Calculated properties

RhSeCl (P3m1) by r2SCAN + SOC -> spin splitting ΔE_VB 93 meV, conduction-electron spin splitting 61 meV
Th5Sb4As (R-3m) by r2SCAN+rVV10 -> principal EFG component V_zz at the As site -0.19 ×10²¹ V/m², arsenic electric field gradient (EFG) asymmetry parameter 0.00, absolute value of the nuclear quadrupole coupling constant of arsenic 1.41 MHz, As NQR frequency ν_NQR (highest line) 0.705 MHz
La2ReOs2B5 (C2) by r²SCAN -> La 5d orbital occupancy per atom 2.0, mean energy of the filled lanthanum 5d states measured from the Fermi level -2.83 eV, La 4f orbital occupancy per atom 0.2, mean energy of the filled lanthanum 4f states measured from the Fermi level -2.05 eV, Re 5d orbital occupancy per atom 5.9, mean energy of the filled rhenium 5d states measured from the Fermi level -2.71 eV
Rb2Mo(IO3)6 (R-3) by r2SCAN shifted to the HSE06 gap -> RI at 589 nm (polarization ⊥ c) 2.13, n (E ∥ c, λ = 589 nm) 2.10
Ca3Ni2Ga4 (C2/m) by r²SCAN -> elastic constant C46 20.1 GPa
Nb2FePt (P4/mmm) by r²SCAN -> average on-site plus induced spin moment μ_s per Fe 1.42 μB
KMnSnCl5 (C2/c) by r2SCAN+U+rVV10 -> CBM effective mass 3.10 m_0
BeCr2PaO6 (P1) by HSE -> calculated minimum direct band gap 2.88 eV, calculated band-gap energy (incl. SOC) 2.68 eV
RbK3Te2 (P-4m2) by r2SCAN+rVV10 -> CBM effective mass 0.32 m_0
Cs2KGdI6 (Fm-3m) by r2SCAN+rVV10 -> absolute local spin moment on Gd including SOC 6.97 μB, net spin moment μ_S from a spin-orbit calculation 6.98 μB per formula unit
Ag5AuSn (C2/c) by r²SCAN -> plasma frequency ω_p 5.68 eV, RMS Fermi velocity 9.11 ×10⁵ m/s, λ × ρ_0 14.8 ×10⁻¹⁶ Ω m², lowest plasma frequency ω_p 5.23 eV, Drude plasma energy (maximum over directions) 6.07 eV, product of resistivity and electron mean free path along the most favourable axis 13.2 ×10⁻¹⁶ Ω m²
K7BaY2B15O30 (R32) by r²SCAN -> B 2p orbital occupancy per atom 1.1, VBM-referenced center of mass of the occupied B 2p partial DOS -4.50 eV, O 2p orbital occupancy per atom 5.0, VBM-referenced center of mass of the occupied O 2p partial DOS -2.46 eV
SrPd3Hf4O12 (Im-3) by r²SCAN -> CBM effective mass 1.50 m_0
Ti6O (Cmmm) by r²SCAN -> Ti–O nearest-neighbor distance 2.04 Å, Ti–Ti nearest-neighbor distance 2.55 Å
La2MnN3 (Immm) by HSE -> calculated E_g 0.7 eV
Sr2(HF)2(HF2)2(PF6)F (P4122) by r²SCAN -> H–F nearest-neighbor distance 0.98 Å, P–F nearest-neighbor distance 1.61 Å, Sr–F nearest-neighbor distance 2.44 Å
Na2HAt (P4/nmm) by r2SCAN shifted to the HSE06 gap + SOC -> RI (long-wavelength limit) 1.93, ε_inf 3.73, index of refraction at 589 nm 2.02, Δn (long-wavelength limit) 0.002, birefringence (λ = 589 nm) 0.008, V-number 14
FeAl3Si2 (I4cm) by r²SCAN -> calculated E_g 0.0 eV
Sr6CaSn(BO3)6 (R-3) by r²SCAN -> bulk modulus 80 GPa
La8Rh2C (C2/m) by r²SCAN -> bulk modulus 20 GPa
Na2MnBr2Cl2 (Cmmm) by r2SCAN+U+rVV10 -> largest on-site spin moment (sphere-integrated) 4.51 μB
C12H8IN3 (P-1) by r2SCAN+rVV10 -> V/N 11 Å^3/atom; vs observed: volume = 11.20 Å³/atom (123 K, diffraction)
Y3Sc7 (C2/m) by r²SCAN -> bulk modulus 48 GPa
V2Rh3In (P4/mmm) by r²SCAN -> total magnetic moment per atom 0.0 μB/atom
AgHg2PO4 (Pbam) by r2SCAN + SOC -> spin splitting ΔE_VB 0.00 meV, spin-splitting parameter α of the valence band 0.00 eV Å, conduction-electron spin splitting 0.00 meV, spin-splitting coefficient α_CB 0.00 eV Å
double perovskite Cs2NaScCl6 (Fm-3m) by r2SCAN + SOC -> spin splitting ΔE_VB 0.00 meV, spin-splitting parameter α of the valence band 0.00 eV Å, conduction-electron spin splitting 0.00 meV, spin-splitting coefficient α_CB 0.00 eV Å
Ti6GaSb (Pm-3) by r²SCAN -> electronic DOS at the Fermi energy 0.97 per eV per atom
HfZr2NiAg2Al3 (Amm2) by r²SCAN -> CIELAB lightness L* 77, CIE 1976 a* coordinate -1, CIE 1976 b* coordinate 4, C* 4
AgScSe2 (Cm) by r²SCAN -> E_hull 52 meV atom⁻¹, crystal binding energy relative to isolated atoms 4.22 eV per atom, crystallographic density D_x 5.87 g/cm^3; vs observed: AgScSe2 (orthorhombic, AgErSe2 type, P212121): density = 5.33 g/cm³ (X-ray density)
Mn3In2F8 (C2/m) by r2SCAN+U+rVV10 -> m_h* (DOS) 5.3 m_0, 300 K effective density of valence-band states N_V 3.1e+20 cm^-3, VB1–VB2 splitting in the spin channel of the VBM 0.08 eV
Pr6Fe13Hg (I4/mcm) by r²SCAN -> ⟨q_Bader⟩(Pr) 1.04 e, ⟨q_Bader⟩(Fe) -0.32 e, ⟨q_Bader⟩(Hg) -1.99 e
SrCuBe2F8 (C2/m) by r²SCAN -> total magnetic moment per atom 0.1 μB/atom